## hexagonal MoSSe in P-6m2, No. 187
PBEsol results
theoretical energy band gap: 0.64 eV
experimental value: MoSSe (P3m1): optical gap 1.78 eV (film, 1 layer, 0 K, photoluminescence of the neutral exciton)

## orthorhombic In3Al3AsSb5 in Pmm2, No. 25, +2% biaxial strain in the (001) plane
PBEsol results
V/N: 31.1 Å3/atom

## orthorhombic TiWO5 in Amm2, No. 38, +2.4% biaxial strain in the (010) plane, other dimensions held
PBE results
strain energy: 21.25 meV per atom
average of the two in-plane principal stresses (tension taken as positive): 10.45 GPa

## trigonal Ce2YScO6 in P3m1, No. 156, +4.5% shear strain between [0001] and [1-100]
PBEsol results
⟨d_NN⟩: 2.220 angstrom
shortest O nearest-neighbour distance: 2.020 angstrom
longest O–X distance (X = first-shell neighbor): 3.051 angstrom

## tetragonal Ge3C in P-4m2, No. 115
LDA results
compression modulus: 111 GPa

## Mg3Cd2O5 in I4/mmm, -1.2% biaxial strain in the (100) plane
LAK results
theoretical energy band gap: 1.91 eV

## hexagonal Ti4ZnSiC2 in P-6m2, No. 187
PBE results
V/N: 13.4 Å3/atom

## tetragonal Sr2ZrSnO6 in I4/m, No. 87
PBE results
remark: doubtful
harmonic mean of the directional hole effective masses: 2.352 m0